DFT results

Task: estimate the PBEsol+SOC result for B1 MgS.
Answer: theoretical band gap 2.70 eV

Q: What does DFT (PBE) give for PtNiTe2 in #164?
A: The volume is 20.3 Å³/atom.

In experiments on CaSi (Cmcm), the formation enthalpy is -99.21 kJ/mol (powder, 298 K, Knudsen effusion mass spectrometry and microbalance).
Q: What does MACE-MPA-0 (machine-learned potential) give for CaSi in #194?
A: The formation energy is -0.03 eV/atom.

Q: What does DFT (PBE) give for NbTi2Mo3N6 in #156 (at 2.5 gigapascals)?
A: The lattice constant a is 2.991 Å, the lattice constant c is 15.45 Å, the density is 7.778 g/cm³, the mean distance to the nearest neighbour is 2.131 Å, the shortest distance from Ti to its first shell of neighbours is 2.071 Å and the longest distance from Ti to its first shell of neighbours is 2.117 Å.

Q: What does DFT (PBE) give for TiZr2VSi4 in #25?
A: The formation energy is -0.44 eV/atom.

Task: estimate the PET-MAD-S 1.6 (machine-learned potential) result for Pb2LaPS6 in #12.
Answer: volume 24.1 Å³/atom

Task: estimate the DFT (PBEsol) result for BaPbZr2O6 in P4/mmm (+1.5% uniaxial strain along [110]) (remark: doubtful).
Answer: hole mass (harmonic mean over directions) 1.481 m_e

Task: estimate the DFT (PBEsol) result for ordered In0.5Ga0.5P0.5Sb0.5 in #156 (-2.4% isotropic strain within the (0001) plane).
Answer: lowest optical phonon at the zone centre (negative if imaginary) 40.22 cm⁻¹

Task: estimate the PET-MAD-S 1.6 (machine-learned potential) result for ZrTi2N3 in P-3m1.
Answer: volume 10.4 Å³/atom

Task: estimate the HSE06 hybrid DFT result for ordered TlGaS0.5Se1.5 in #156 (remark: doubtful: the step to a band edge, which was taken from another method's bands, may not hold here).
Answer: theoretical band gap 0.29 eV

Task: estimate the DFT (PBEsol) result for RuFeS4 in #10 (+1% isotropic strain within the (010) plane).
Answer: longest distance from Fe to its first shell of neighbours 2.249 Å and strain normal to the (010) plane -0.633 %

Q: What does r2SCAN meta-GGA give for Th2Ag in #140?
A: The density of states within about 0.2 eV of the Fermi level is 1.198 states/eV per atom.

Task: estimate the optB88-vdW result for NbWSn2S8 in Cm.
Answer: density of states within about 0.4 eV of the Fermi level 0.367 states/eV per atom

Q: What does DFT-LDA give for ordered Hg0.5Zn0.5S in #156 (-3% isotropic strain within the (0001) plane)?
A: The lattice constant a is 3.789 Å, the lattice constant c is 33.45 Å, the density is 6.590 g/cm³, the mean distance to the nearest neighbour is 2.348 Å, the shortest distance from Hg to its first shell of neighbours is 2.434 Å and the longest distance from Hg to its first shell of neighbours is 2.500 Å.

Task: estimate the DFT (PBE) result for Tb2Fe3Ge2Si3 in #72.
Answer: formation energy -0.58 eV/atom

Task: estimate the DFT (PBE) result for BaTiGe in #129 (-0.8% isotropic strain within the (001) plane).
Answer: density of states within about 0.2 eV of the Fermi level 1.417 states/eV per atom, energy relative to the unstrained cell 1.043 meV/atom and mean in-plane stress, positive in tension -0.568 GPa

Task: estimate the HSE06@PBE result for Ta3NbO10 in Pm (+1.5% uniaxial strain along [001]).
Answer: theoretical smallest direct gap 4.397 eV

Task: estimate the DFT-LDA result for CdGe2CuO4 in Pmm2 (at 6 GPa).
Answer: theoretical band gap 0.00 eV

Q: What does DFT (PBE) give for an ultrathin sheet of BN?
A: The electron affinity is 1.14 eV.

Q: What does r2SCAN meta-GGA give for ordered Cs0.5Rb0.5AlCl3 in #216?
A: The hole mass (harmonic mean over directions) is 0.987 m_e.

Task: estimate the GFN1-xTB (tight binding) result for Nb2Mo2S7Se in P3m1 (remark: without LO-TO splitting).
Answer: highest zone-center phonon 396 cm-1

Q: What does revPBE give for CoAgSi2 in #26 (-1% isotropic strain within the (100) plane)?
A: The density of states within about 0.2 eV of the Fermi level is 0.363 states/eV per atom.

Q: What does PET-OMAD-S (machine-learned potential) give for ordered Al0.5Ga0.5P in #115 (under uniaxial strain of -2.25% in the [110] direction)?
A: The volume is 20.1 Å³/atom.

Task: estimate the DFT-LDA result for NbPt2Se4Te2 in C2/m.
Answer: volume 22.8 Å³/atom

Q: What does DFT-LDA give for ordered Sn0.25Ge0.75Te in #6 (-3% isotropic strain within the (001) plane) (remark: doubtful)?
A: The density of states within about 0.2 eV of the Fermi level is 0.101 states/eV per atom.

Q: What does PBE+D3(BJ) give for ordered WS1.25Te0.75 in #8 (-1.2% isotropic strain within the (100) plane)?
A: The electron effective mass is 0.48 m_e.

Task: estimate the DFT (PBE) result for ScPd in #221.
Answer: bulk modulus 112 GPa

Q: What does DFT (PBEsol) give for Y2ScBN4 in #10?
A: The formation energy is -0.91 eV/atom.

In experiments on CaCuO2 (P4/mmm), a = 3.85, c = 3.16 Å (tetragonal).
Q: What does DFT (PBEsol) give for CaCuO2 in #123?
A: The density is 4.881 g/cm³, the mean distance to the nearest neighbour is 2.054 Å, the lattice constant a is 3.825 Å, the lattice constant c is 3.154 Å and the mean distance from the Cu site to its 4 nearest neighbours is 1.912 Å.

Measurements on HfSiO4 (amorphous) find a band gap of 6.0 eV.
Task: estimate the DFT (PBE) result for HfSiO4 in P-421m.
Answer: theoretical band gap 3.15 eV

Task: estimate the AM05 result for CoCu in P3m1.
Answer: theoretical band gap 0.00 eV

Q: What does PET-OMat-S (machine-learned potential) give for MgGa2GeN4 in #82 (+0.75% isotropic strain within the (001) plane)?
A: The energy relative to the unstrained cell is 0.999 meV/atom and the mean in-plane stress, positive in tension is 1.760 GPa.